When the point defect Cl_S (next to 3 W) in tungsten molybdenum sulfide WMoS₄ (space group P6̄m2) (1 in 16) is calculated with LDA, the calculated largest energy gap near the Fermi level is 0.531 eV and the calculated ε(lowest unoccupied) − ε(highest occupied) is 0.000 eV. As measured, undoped WMoS4 (alloy, P63/mmc) has a band gap of 1.4 eV (photoluminescence at ambient conditions).
We ran MACE-MPA-0 (machine-learned potential) on the (0 0 1) facet of MnP-type platinum monogermanide (space group Pnma) (9.1 Å film) and found that its surface energy per unit area is 0.9 J/m^2.
When the (0001) facet of silver (space group R3̄m) (4.7 Å film) is calculated with PBEsol, the average nearest-neighbor distance is 2.870 angstrom, the film thickness t from the outermost nuclear positions is 2.356 angstrom and the shortest interatomic contact is 2.870 angstrom.
We ran r2SCAN on the (1 0 0) facet of Pb₆S₅Se (space group C2/m) (19.2 Å film) (remark: doubtful: it includes the strain energy of another functional's geometry) and found that its surface energy per unit area is 0.4 J/m^2.
We ran PBEsol on the (112̄0) facet of Al₄P₂AsSb (space group R3m) (4.0 Å film) and found that its surface energy per unit area is 0.6 J/m^2.
When the indium gallium antimonide InGaSb₂ (space group P3m1) is calculated with PBE (remark: doubtful: it includes the strain energy of another functional's geometry), the heat of formation is -0.1 eV/atom.
When the magnesium zinc gallium oxide MgZnGa₄O₈ (space group F4̄3m) is calculated with PBE, the unit-cell parameter a is 8.460 angstrom.
We ran PET-MAD-S 1.6 (machine-learned potential) on the (0 0 1) facet of paracostibite cobalt antimony sulfide (5.8 Å film) and found that its surface energy per unit area is 0.8 J/m^2.
When the niobium cobalt telluride NbCoTe₂ (space group P2₁/c) is calculated with PBE (remark: doubtful: it includes the strain energy of another functional's geometry), the heat of formation is -0.3 eV/atom.
We ran PBE on Pt₂GeSi (space group Pmc2₁) and found that its DOS within ~0.4 eV of EF is 0.247 states/eV per atom.
We ran HSE06 on the neutral point defect V_P in Al₂AsP (space group P3m1) (36-atom cell) and found that its total spin moment per cell is 1 μ_B and its largest local spin magnetic moment μ_spin is 0.061 μ_B.
We ran PBE+D3(BJ) on SnSTe (space group P3m1) and found that its mean atomic volume is 26 Å³ per atom.
We ran PBE on alpha-aluminum fluoride and found that its average high-frequency dielectric constant is 1.938, its isotropically averaged refractive index n(λ → ∞) is 1.392 and its birefringence (ne − no) is 0.001. As measured, it has a refractive index of 1.38 (average index).
We ran PBE+D3(BJ) on a free-standing 2D crystal of Re₃Te₂Se₂Br (space group P1̄) (2 layers) and found that its average nearest-neighbor distance is 2.571 angstrom, its vertical distance between the top and bottom atoms is 17.08 angstrom and its avg. interlayer spacing is 8.787 angstrom.
We ran HSE06+D3(BJ) on the (112̄0) facet of gallium aluminum phosphide Ga₃Al₂P₅ (space group R3m) (7.8 Å film) and found that its electron affinity (EA) is 4.0 eV.
When a (101)-oriented slab of nickel thallium sulfide Ni₂TlS₂ (about 7 Å thick) is calculated with PBEsol, the DOS within ~0.2 eV of EF is 0.928 states/eV per atom.
We ran optB86b-vdW on the (110) surface of B2 ScCu (space group Pm-3m) (13.8 Å film) (remark: doubtful: it includes the strain energy of another functional's geometry) and found that its surface energy per unit area is 1.5 J/m^2.
We ran PBE+D3 on defect chalcopyrite cadmium indium selenide and found that its calculated E_gap is 0.9 eV. Experimentally, it has a band gap of 1.3 eV (β, indirect, absorption edge).
We ran PET-OMAD-S (machine-learned potential) on Br substituting for S (next to 3 Mo) in ZrMoS4 (space group P-6m2) (1 in 16) (remark: doubtful: it includes the strain energy of another functional's geometry) and found that its substitutional energy is 0.7 eV.
When Cd9Zn2HgS12 (space group Cm) is calculated with PBE, the electron effective mass m* is 0.12 mₑ.
We ran PET-MAD-S 1.6 (machine-learned potential) on ScAl2Ru3 (space group P-3m1) and found that its isotropic aggregate VS is 3.269 km s⁻¹ and its Debye temperature derived from elastic moduli is 447.5 K.
When the point defect N_O (site 3 of 3) in Ruddlesden–Popper Sr₃V₂O₇ (14.3% N) is calculated with PBEsol, the spin polarization near the Fermi level is 22.05 %, the total spin moment per cell is 0.608 μ_B and the largest local spin magnetic moment μ_spin is 0.312 μ_B.
When the (112̄0) facet of Ti₄Al₂CN (space group P3̄m1) (6.1 Å film) is calculated with r2SCAN, the WF is 3.3 eV.
We ran PBE on MnNiAl intermetallic (space group P6₃/mmc) and found that its calculated E_gap is 0.0 eV.